DFT (r2SCAN) gives Co (Fm-3m) a density of states N(E) averaged over approximately EF ± 0.2 eV of 0.667 states/eV per atom, an avg. Fermi velocity vF of 5.485 10⁵ m/s, a spin polarization near EF of -63.57 % and a largest single-site spin moment (m_max) of 1.981 μB. In experiments on Co (cubic close-packed (fcc), nanocrystalline, Fm-3m), the ordered moment is 1.8 μB (film, 21.6 nm, for Co, 300 K, SQUID magnetometry).